First-principles data

Formula; Space group; Case; Theory; Remark; Result; measured
MnAu8Cu2; C2/m, no. 12; +1.5% (100) biaxial strain; r2SCAN; -; net magnetization 0.4 μB per atom; -
Au2Al2SeTe3; C2, no. 5; -; r2SCAN; -; conduction-band effective mass 0.09 m_0; -
Zn2GeSnAs4; I-42m; -; HSE06; -; calculated min. direct gap 0.424 eV; -
Rh3PtCu3; R3m, no. 160; same cell size and shape as Co3PtCu3; PBEsol; -; calculated VBM–CBM gap 0.0 eV; -
Y2MnZrS6; R3, no. 146; +0.8% (10-10) biaxial strain; HSE06; -; "lattice constant c 18.01 angstrom; crystal density 3.704 g/cm^3; average nearest-neighbor distance ⟨d_NN⟩ 2.572 angstrom; shortest Zr–neighbor distance in the first coordination shell 2.522 angstrom; longest Zr bond length in the first coordination shell 2.623 angstrom; out-of-plane strain normal to (10-10) -0.794 %"; -
B2 iron monoaluminide; -; +1.6% (111) biaxial strain; r2SCAN+SOC; -; calculated VBM–CBM gap 0.0 eV; unstrained FeAl (Pm-3m): band gap = 0 eV (metallic, no gap)
Rh5Ag3; Pmm2, no. 25; -; revTPSS; doubtful: it includes the strain energy of another functional's geometry; E_form 0.3 eV per atom; -
CrRuFeGa; F-43m, no. 216; -; WC; -; calculated VBM–CBM gap 0.0 eV; -
Sb2Se2Te; R-3m; -1% uniaxial strain along [0001]; HSE06+D3; -; average Poisson strain 0.153 %; -
TaVCo; P4/nbm, no. 125; -; HSE06; -; density of states within about 0.4 eV of the Fermi energy 0.707 states/eV per atom; -
alpha-tetrafluoromethane; -; -; PET-OMAD-S+D3(BJ) (machine-learned potential); -; volume 15 A^3/atom; volume = 13.32 Å³/atom (diffraction)
Y3NbO7; Cmcm; +2.4% biaxial strain in the (001) plane, other dimensions held; PBE0; -; calculated VBM–CBM gap 5.2 eV; -